TiNbN (P4/nmm, no. 129)
functional: HSE06
computed band gap: 0.0 eV

Mg$_3$V$_2$O$_8$ (Cmce, no. 64)
functional: HSE06
computed band gap: 4.9 eV
observed: optical gap = 3.85 eV (fundamental absorption boundary, optical absorption)

Sb$_2$SeO$_6$ (Ccce, no. 68)
functional: TASK
computed band gap: 2.4 eV

MgGa$_2$SiN$_4$ (Pmm2, no. 25)
functional: HSE12
computed band gap: 3.3 eV

MgCdZnHgSe$_4$ (Pmm2, no. 25)
functional: SCAN+rVV10
computed band gap: 0.9 eV

chalcopyrite CdGeAs$_2$, at 0.5 GPa
functional: vdW-DF-C09
computed band gap: 0.0 eV
observed: CdGeAs2 (I-42d) at ambient pressure: band gap = 0.57 eV

CoGe2 (C2/m)
functional: HSE06
computed band gap: 0.0 eV
observed: CoGe2 (phase not stated): band gap = 0 eV (metallic, no gap)

In$_4$SiS$_3$ (Fmmm, no. 69)
functional: HISS+SOC
computed band gap: 0.0 eV

Ga$_2$In$_2$Se$_3$Te$_3$ (P2/m, no. 10)
functional: HSE06+D3(BJ)
computed band gap: 0.0 eV

InGa$_3$Tl$_4$Se$_8$ (P3m1, no. 156)
functional: r²SCAN0
computed band gap: 1.1 eV

K$_3$Ag$_2$AuAs$_2$ (C2/m, no. 12), -2.4% isotropic strain within the (001) plane
functional: HSE06
computed band gap: 1.4 eV

CaSO (Imm2)
functional: GW (G0W0@r²SCAN)
computed band gap: 3.4 eV

Pd$_2$Cu$_2$Ag$_3$ (Cm, no. 8)
functional: LDA
computed band gap: 0.0 eV

IrI3 (C2/m, No. 12)
functional: optB86b-vdW
computed band gap: 1.1 eV
observed: band gap = 1.49 eV (powder, 295 K, diffuse reflectance)

gray As, -2.4% isotropic strain within the (0001) plane
functional: LDA+SOC
computed band gap: 0.0 eV
observed: unstrained As (Cmce): band gap = 0.29 eV (quoted from a scanning tunnelling study)

Fe$_4$CoPd$_2$Ni (I4/mmm, no. 139)
functional: HSE06
computed band gap: 0.0 eV